Calculated properties

1. FeB-type titanium monosilicide (100) surface (space group Pnma, No. 62), 9.8 Å slab: PBE work function 3.00 eV
2. ordered GaTe₀.₂₅Se₀.₂₅S₀.₅ (space group P3m1, No. 156), neutral Ga-on-Te antisite (Ga_Te), 32-atom supercell, elemental reference states: PBE+D3(BJ) formation energy 1.65 eV
3. AgSrAs (space group P6₃/mmc, No. 194): LDA lattice constant a 4.445 Å, lattice constant c 8.166 Å, density 6.428 g/cm³, mean distance to the nearest neighbour 2.804 Å, shortest distance between two atoms 2.566 Å; vs lab value: a = 4.528, c = 8.294 Å (powder XRD)
4. TaHfSi₂ (11-20) surface (space group R-3m, No. 166), 3.7 Å slab: PBEsol density of states within about 0.2 eV of the Fermi level 0.522 states/eV per atom